{"formula": "cooperite (PtS)", "case": "under uniaxial strain of -0.5% in the [100] direction", "xc": "CHGNet 0.3.0 (machine-learned potential)", "remark": "without LO-TO splitting", "highest zone-center phonon [cm-1]": 191}
{"formula": "MgGeO3", "sg": "R32", "case": "constrained to the MgSiO3 lattice", "experiment": "unstrained MgGeO3 (R-3): highest zone-centre phonon 719 cm⁻¹ (powder, 293 K, Raman spectroscopy)", "xc": "DFT-r2SCAN", "remark": "without LO-TO splitting", "highest zone-center phonon [cm-1]": 808}
{"formula": "SrPtGe3", "sg": "I4mm", "case": "+3.6% uniaxial strain along [001], other dimensions held", "xc": "PET-MAD-S 1.6 (machine-learned potential)", "remark": "without LO-TO splitting", "highest zone-center phonon [cm-1]": 201}
{"formula": "Ti2Mo2Se5Te3", "sg": "P3m1", "case": "ε_biax = +3% in the (0001) plane", "xc": "r2SCAN+rVV10", "remark": "without LO-TO splitting", "highest zone-center phonon [cm-1]": 318}
{"formula": "Ba4N2HCl", "sg": "R-3m", "case": "on the lattice of Sr4N2HCl", "xc": "PBE0", "remark": "without LO-TO splitting", "highest zone-center phonon [cm-1]": 958}
{"formula": "CdZnSeTe", "sg": "P3m1", "xc": "Stillinger-Weber (force field)", "remark": "without LO-TO splitting", "highest zone-center phonon [cm-1]": 306}
{"formula": "Cs2SeI4", "sg": "I4/mmm", "case": "ε_biax = -1.2% in the (001) plane", "xc": "DFT-r2SCAN", "remark": "without LO-TO splitting", "highest zone-center phonon [cm-1]": 139}
{"formula": "ScFeGa5", "sg": "P4/mmm", "xc": "DFT-r2SCAN", "remark": "without LO-TO splitting", "highest zone-center phonon [cm-1]": 296}
{"formula": "Na2LaBiS4", "sg": "P2/m", "xc": "SevenNet-l3i5 (machine-learned potential)", "remark": "without LO-TO splitting", "highest zone-center phonon [cm-1]": 250}
{"formula": "InGa3P3As", "sg": "R3m", "case": "-1.5% biaxial strain in the (0001) plane", "xc": "DFT-r2SCAN", "remark": "without LO-TO splitting", "highest zone-center phonon [cm-1]": 375}
{"formula": "Hf2Ti3Ir", "sg": "R-3m", "xc": "DFT-r2SCAN", "remark": "without LO-TO splitting", "highest zone-center phonon [cm-1]": 354}
{"formula": "Pb2SeTe", "sg": "P4/nmm", "case": "ε_biax = +2.4% in the (001) plane", "xc": "DFT-HSE06", "remark": "without LO-TO splitting", "highest zone-center phonon [cm-1]": 127}
{"formula": "LiCaRuGa3", "sg": "R3m", "case": "ε_biax = +0.75% in the (0001) plane", "xc": "DFT-PBEsol", "remark": "without LO-TO splitting", "highest zone-center phonon [cm-1]": 352}
{"formula": "NaAsF6", "sg": "R-3", "xc": "PET-OMAD-S+D3(BJ) (machine-learned potential)", "remark": "without LO-TO splitting", "highest zone-center phonon [cm-1]": 676}
{"formula": "hexagonal InN", "case": "under uniaxial strain of -0.8% in the [11-20] direction", "experiment": "InN (F-43m): highest zone-centre phonon 457 cm⁻¹ (film, Raman scattering)", "xc": "GFN1-xTB (tight binding)", "remark": "without LO-TO splitting", "highest zone-center phonon [cm-1]": 433}
{"formula": "In2AuAg", "sg": "Fm-3m", "xc": "PET-OMAD-S (machine-learned potential)", "remark": "without LO-TO splitting", "highest zone-center phonon [cm-1]": 107}
{"formula": "Lu2Ti2O7", "sg": "C2/m", "case": "under uniaxial strain of +3% in the [001] direction", "xc": "PET-OMat-S (machine-learned potential)", "remark": "without LO-TO splitting", "highest zone-center phonon [cm-1]": 822}
{"formula": "Ir3Sn2Pb", "sg": "R32", "xc": "DFT-PBEsol", "remark": "without LO-TO splitting", "highest zone-center phonon [cm-1]": 195}
{"formula": "Mg2HgZnSe4", "sg": "P3m1", "xc": "PET-OMat-S (machine-learned potential)", "remark": "without LO-TO splitting", "highest zone-center phonon [cm-1]": 303}
{"formula": "Ca3SiO", "sg": "Imma", "case": "under uniaxial strain of -3.6% in the [010] direction", "xc": "BEEF-vdW", "remark": "without LO-TO splitting", "highest zone-center phonon [cm-1]": 432}
{"formula": "SiO2", "sg": "C2", "case": "+1.5% [100] uniaxial strain, lateral dimensions fixed", "experiment": "unstrained SiO2 (rutile (stishovite), P42/mnm): highest zone-centre phonon 967 cm⁻¹ (Raman scattering)", "xc": "DFT-r2SCAN", "remark": "without LO-TO splitting", "highest zone-center phonon [cm-1]": 1196}
{"formula": "Y3LuB4", "sg": "Cm", "case": "+1.6% biaxial strain in the (001) plane, other dimensions held", "xc": "DFT-PBEsol", "remark": "without LO-TO splitting", "highest zone-center phonon [cm-1]": 912}
{"formula": "Mg2Cd3S4Se", "sg": "Imm2", "case": "ε_biax = -0.75% in the (001) plane", "xc": "DFT-PBEsol", "remark": "without LO-TO splitting", "highest zone-center phonon [cm-1]": 370}
{"formula": "SnGeSi", "sg": "C2/m", "case": "ε_biax = -0.8% in the (100) plane", "xc": "DFT-HSE06", "remark": "without LO-TO splitting", "highest zone-center phonon [cm-1]": 448}